DFT results

compound, symmetry, case, functional, remark, result, lab value
NaMgAs, P4/nmm, -1.5% biaxial strain in the (001) plane, WC, -, mean atomic volume 22.6 A^3/atom, unstrained NaMgAs (P4/nmm): volume 23.26 Å³/atom (diffraction)
In2GaAl2P5, "Cm, #8", "(010) biaxial strain, ε_∥ = -3%, ε_⊥ = 0", WC, -, E_strain 24.40 meV atom⁻¹; mean biaxial stress (tension positive) -6.114 GPa, -
Cd7Ge, P4/mmm, on the lattice of Cd7Sn, RPBE, doubtful, density of electronic states g(E) within roughly 0.2 eV on either side of the Fermi level 0.415 states/eV per atom, -
NiO, P42/mmc, +1% uniaxial strain along [100], PBEsol, without LO-TO splitting, ω_max(Γ) 674 1/cm, "unstrained NiO (R-3m): highest zone-centre phonon 398.6 cm⁻¹ (295 K, infrared reflectivity)"
ZrN, "P6_3/mmc, #194", -, PBEsol, doubtful, Fermi velocity averaged over the Fermi surface 5.643 10⁵ m/s, -
Cd2STe, Cm, -, r²SCAN, -, mean atomic volume 30.0 A^3/atom, -
SnSiGe2, "Pmm2, #25", "biaxial ε_∥ = -2%, (010) plane", r²SCAN0, "doubtful: the step to a band edge, which was taken from another method's bands, may not hold here", calculated band-gap energy 1.00 eV, -
Hf3ZrO8, P-4m2, -1% biaxial strain in the (100) plane, PET-MAD-S 1.6 (machine-learned potential), -, E_strain 2.077 meV atom⁻¹; mean biaxial stress (tension positive) -3.155 GPa, -
hcp Cd, -, uniaxial [11-20] strain of +2.25%, PET-MAD-S 1.6 (machine-learned potential), -, E_strain 0.646 meV atom⁻¹; σ_uniaxial (tensile > 0) 0.586 GPa, -
RuCo2Pt3Ni2, P4mm, -, WC, doubtful: it includes the strain energy of another functional's geometry, E_f -0.02 eV/atom, -
ZrTe2, P-3m1, -, r²SCAN+rVV10, -, mean atomic volume 31.0 A^3/atom, -
cubic TiO2, "Fm-3m, #225", -, PET-OMat-S (machine-learned potential), -, bulk elastic modulus 244 GPa, "TiO2 (rutile, P42/mnm): bulk modulus 215.5 GPa (adiabatic, ultrasonic)"
FeTe, "Fm-3m, #225", -, LDA, not the ground state, mean atomic volume 19.2 A^3/atom, FeTe (P63/mmc): volume 17.67 Å³/atom (diffraction)
PbSnSeTe, "P4/mmm, #123", P = 2 GPa, LDA, -, relative volume change -3.421 %, -
HfTaGeO6, "Imm2, #44", P = 15 GPa, WC, -, density of electronic states g(E) within roughly 0.2 eV on either side of the Fermi level 0.093 states/eV per atom, -
TiSiC2, "P3m1, #156", uniaxial [1-100] strain of +1.5%, r²SCAN, -, mean atomic volume 11.8 A^3/atom, -
PdAg2ZnAl4, "Amm2, #38", "biaxial ε_∥ = -0.8%, (010) plane", PBEsol, -, mean biaxial stress (tension positive) -0.235 GPa, -
W4Mo3, "Fmm2, #42", uniaxial [010] strain of +1%, rSCAN, -, density of electronic states g(E) within roughly 0.2 eV on either side of the Fermi level 0.469 states/eV per atom; E_strain 1.887 meV atom⁻¹; σ_uniaxial (tensile > 0) 3.917 GPa, -
AuScI4, C2/m, -, PBE+D3(BJ), -, calculated band-gap energy 0.33 eV, -
InAlO3, "R3m, #160", -, TPSS, doubtful, density of electronic states g(E) within roughly 0.2 eV on either side of the Fermi level 0.149 states/eV per atom, -
zinc blende GeC, -, -, AM05, doubtful: it includes the strain energy of another functional's geometry, E_f 0.36 eV/atom, -
TiMoS3Se, "P3m1, #156", "biaxial ε_∥ = +0.75%, (0001) plane", GFN1-xTB (tight binding), doubtful: it relaxed to a cell whose proportions differ from the given one's by over 8%, mean atomic volume 18.3 A^3/atom, -
cotunnite (PbCl2), -, -, r²SCAN+SOC, -, calculated lowest direct bandgap 3.702 eV, "band gap 4.88 eV (orthorhombic, 298 K)"
GeSiS4, I-4, -, PBE0@PBE, -, calculated band-gap energy 4.15 eV, -